First-principles data

compound & space group & case & experiment & functional & bulk modulus [GPa] \\
\hline
KHBr2 & I4/mcm & - & - & optB88-vdW & 20 \\
Sr$_{3}$Al$_{2}$Cd$_{4}$ & No. 12 & using the Sr$_{3}$Al$_{2}$Sn$_{4}$ cell parameters & - & DFT (PBEsol) & 33 \\
TaRuFeAl & No. 216 & - & - & DFT (PBEsol) & 248 \\
aluminum telluride & No. 44 & using the Ga$_{2}$Te$_{3}$ cell parameters & - & DFT (PBEsol) & 31 \\
Cs$_{2}$WO$_{3}$ & No. 190 & - & - & DFT (PBEsol) & 21 \\
Ru$_{5}$Au & No. 123 & - & - & PET-OMat-S (machine-learned potential) & 242 \\
B2 TiRu & Pm-3m & - & - & DFT (PBEsol) & 234 \\
MgHfNi$_{4}$ & No. 216 & - & - & BEEF-vdW & 150 \\
Hg5Se3Te2 & Imm2 & - & - & Stillinger-Weber (force field) & 47 \\
LaH$_{2}$Br & No. 166 & - & - & rev-vdW-DF2 & 33 \\
neptunium & No. 129 & - & Np (Pnma): bulk modulus 118 GPa (295 K, energy-dispersive X-ray diffraction in a diamond anvil cell to 52 GPa) & CHGNet 0.3.0 (machine-learned potential) & 250 \\
half-Heusler VCoGe & - & - & - & DFT (PBEsol) & 196 \\
TaIr2 & Fd-3m & on the lattice of TaCo2 & - & r2SCAN meta-GGA & 759 \\
Y$_{2}$OsPt$_{3}$Si$_{4}$ & No. 115 & - & - & SevenNet-l3i5 (machine-learned potential) & 168 \\
ZrTiCoSi$_{2}$ & No. 119 & - & - & DFT (PBEsol) & 157 \\
ScSeCl$_{7}$ & No. 1 & - & - & PET-MAD-S 1.6+D3(BJ) (machine-learned potential) & 11 \\